Simulation summary

W₂ZnY₂Pb₂O₁₂ (R3̄) by DFT-PBEsol -> average volume per atom 12 Å^3/atom
Hg₅CdS₂Te₄ (P3m1) by Stillinger-Weber (force field) -> K0 49 GPa
Mn₅WSc₄ (P4/mmm) by rev-vdW-DF2 -> calculated band-gap energy 0.0 eV
HfRu4Zn2Ge (P4/mmm) by PBEsol+SOC -> density of states within about 0.2 eV of the Fermi energy 0.993 states/eV per atom
Ni₃Rh₂Fe₃Mn₂ (P4/mmm) by PET-OMat-S (machine-learned potential) -> shear modulus (VRH average) 86.90 GPa, Young's modulus E in the Hill approximation 200.4 GPa, C11 223.4 GPa, C12 -47.10 GPa, C13 90.29 GPa, C33 225.0 GPa
CrMnAs2 (Pmn21), +1% biaxial strain in the (100) plane by hybrid DFT (HSE06) (remark: doubtful: it relaxed to a cell whose proportions differ from the given one's by over 8%) -> average volume per atom 18 Å^3/atom
post-perovskite magnesium metagermanate, pressure: 4 GPa by DFT (r2SCAN) -> average volume per atom 9 Å^3/atom; vs measured: MgGeO3 (C2/c) at ambient pressure: volume 10.88 Å³/atom (293 K, diffraction)
PtBaS₃ (P6₃/mmc) by DFT-PBEsol -> average volume per atom 23 Å^3/atom
C20H14F4O4 (P-1), at 1 GPa by CHGNet 0.3.0+D3(BJ) (machine-learned potential) -> average volume per atom 9 Å^3/atom; vs measured: C20H14F4O4 (P-1) at ambient pressure: volume 10.13 Å³/atom (203 K, diffraction)
Ti3Te4 (P63/m), on the lattice of Sb3Te4 by DFT (LDA) -> density of states within about 0.4 eV of the Fermi energy 1.017 states/eV per atom
Ta₂TiScO₈ (P2), in the unit cell of LuScTa₂O₈ by DFT-PBEsol -> calculated band-gap energy 0.0 eV
AlCoFe (I4mm) by DFT-PBEsol -> average volume per atom 11 Å^3/atom
AlGa₂P₃ (Cm), pressure: 2 GPa by PBEsol+D3 -> hole conductivity effective mass (directional harmonic mean) 0.315 m_0
CdBeGeO₄ (I4̄) by GW (G0W0@r2SCAN) -> calculated band-gap energy 4.8 eV
MoZrSi₂C₄ (P3m1) by DFT-PBEsol -> average volume per atom 12 Å^3/atom
Al₄CoU (P6̄2m), +1% axial strain in the [0001] direction by DFT-PBEsol -> magnetic moment per atom 0.3 Bohr magnetons per atom